PET-OMAD-S (machine-learned potential) gives Pb<sub>2</sub>MgS<sub>2</sub>Se (#156) a second-order elastic constant C<sub>44</sub> of 43.13 GPa.
PBE gives SiGe (#51) (under uniaxial strain of -0.8% in the [001] direction) a frequency of the lowest Γ-point optical mode (negative values denote imaginary frequencies) of 98.20 cm-1.
PBEsol predicts that Pt<sub>6</sub>STe<sub>5</sub> (#8) ([100]–[010] shear strain: +3.6%) has an electronic density of states near the Fermi level (within about 0.4 eV) of 0.465 states/eV per atom, an elastic strain energy of 2.792 meV/atom and a τ<sub>shear</sub> of 1.163 GPa.
PBE gives GeSi<sub>9</sub> (#82) ((001) in-plane biaxial strain of -0.8%) a computed minimum vertical band gap of 1.143 eV.
PBEsol gives caesium lead bromide (#140) a D<sub>calc</sub> of 4.910 g/cc, a nearest-neighbor distance averaged over all atoms of 3.106 Å, a unit-cell edge length a of 8.115 Å, a lattice parameter c of 11.91 Å and a smallest separation between any lead atom and another atom of 2.965 Å. As measured, CsPbBr3 (orthorhombic, Pnma) has a density of 4.87 g/cm³ (300 K).
PBE predicts that TiZrO<sub>4</sub> (#166) has a volume of 10.4 Å³ per atom.
MACE-MPA-0 (machine-learned potential) predicts that LaSc<sub>2</sub>BO<sub>6</sub> (#155) has a K<sub>0</sub> of 116 GPa.
LDA gives GeBiInTe4 (I-4m2) an electronic density of states near the Fermi level (within about 0.2 eV) of 0.415 states/eV per atom.
SevenNet-l3i5 (machine-learned potential) gives Pb<sub>3</sub>SnO<sub>4</sub> (#107) (remark: doubtful: it includes the strain energy of another functional's geometry) a ΔH<sub>f</sub> of -1.18 eV/atom.
HSE06@PBE gives GaAlN2 (P3m1) (+1.5% biaxial strain in the (10-10) plane, other dimensions held) a computed band-gap energy of 3.62 eV.
PBEsol predicts that a sheet of MoSeTe has a workfunction of 4.76 eV.
revPBE gives a sheet of WTe2 (remark: without LO-TO splitting) a maximum zone-center phonon frequency (no LO-TO splitting) of 237 cm-1.
PW91 predicts that rock-salt hafnium(III) nitride (#225) has a K<sub>0</sub> of 273 GPa. Experiment gives it a bulk modulus of 260 GPa.
GFN1-xTB (tight binding) predicts that B1 titanium(IV) carbide (under an applied pressure of 4 GPa) has a volume of 9.7 Å³ per atom. Experiment gives TiC (Fm-3m) at ambient pressure a volume of 10.13 Å³/atom (diffraction).
PET-OMat-S (machine-learned potential) gives LiPt<sub>7</sub> (#225) (under uniaxial strain of +0.8% in the [110] direction) a volume of 15.1 Å³ per atom. Experimentally, unstrained LiPt7 (Fm-3m) has a volume of 14.41 Å³/atom (diffraction).
PBE gives FeCoPtNi (#25) a net magnetic moment μ of 1.37 Bohr magnetons per atom. Experiment gives FeCoPtNi (alloy, Fm-3m) a saturation moment per atom of 1.452 μB (50 K, isothermal magnetization).
SevenNet-l3i5 (machine-learned potential) predicts that BaSc4Si3 (P4/mmm) (remark: without LO-TO splitting) has a maximum zone-center phonon frequency (no LO-TO splitting) of 268 cm-1.
r²SCAN predicts that YCo2Si2 (I4/mmm) (on the lattice of YCo2Ge2) has an electronic density of states near the Fermi level (within about 0.2 eV) of 0.452 states/eV per atom.
PET-OMAD-S (machine-learned potential) predicts that Sn<sub>2</sub>SbCl (#187) has a K<sub>0</sub> of 39 GPa.
PET-OMat-S (machine-learned potential) gives MoV4C5 (R-3m) (at 8 GPa) a volume of 9.0 Å³ per atom.
rSCAN gives Hf<sub>6</sub>BiSb (#187) (remark: doubtful: it includes the strain energy of another functional's geometry) a ΔH<sub>f</sub> of -0.11 eV/atom.
PET-OMat-S (machine-learned potential) predicts that SnGe<sub>5</sub>Se<sub>2</sub>Te<sub>4</sub> (#8) (under uniaxial strain of +2% in the [001] direction) has a volume of 28.2 Å³ per atom.
PET-OMAD-S (machine-learned potential) predicts that Be<sub>5</sub>Zr (#191) has a K<sub>0</sub> of 113 GPa.
PET-OMat-S (machine-learned potential) predicts that HgCd3S3Se (P3m1) has a K<sub>0</sub> of 50 GPa.
PBEsol gives PbRuO<sub>3</sub> (#221) an electronic density of states near the Fermi level (within about 0.2 eV) of 0.644 states/eV per atom, an electron spin polarization in an energy window around E<sub>F</sub> of -0.86 % and a largest atomic spin magnetic moment of 0.645 Bohr magnetons.
MACE-MPA-0 (machine-learned potential) gives Sn<sub>2</sub>SO<sub>5</sub> (#12) (remark: without LO-TO splitting) a maximum zone-center phonon frequency (no LO-TO splitting) of 1016 cm-1.
PET-OMat-S (machine-learned potential) gives Ti<sub>2</sub>Mo<sub>2</sub>C<sub>3</sub> (#160) ((0001) in-plane biaxial strain of +2%) an elastic strain energy of 12.42 meV/atom and an average in-plane stress (σ<sub>xx</sub> + σ<sub>yy</sub>)/2 (tensile > 0) of 8.302 GPa.
PBE+D3 gives Cd5Pb3Te8 (Cm) a volume of 35.0 Å³ per atom.
PBEsol gives Hf2ZrTiO8 (P-42m) (+1.5% uniaxial strain along [100], other dimensions held) (remark: doubtful) an electron band mass of 2.12 m_0.
PBEsol gives NbSSe (#164) an electronic density of states near the Fermi level (within about 0.2 eV) of 0.883 states/eV per atom.
PET-OMat-S (machine-learned potential) predicts that W<sub>2</sub>MoO<sub>9</sub> (#65) has a K<sub>0</sub> of 164 GPa.
PBEsol gives AlI<sub>3</sub>O<sub>9</sub> (#173) a ΔH<sub>f</sub> of -0.96 eV/atom.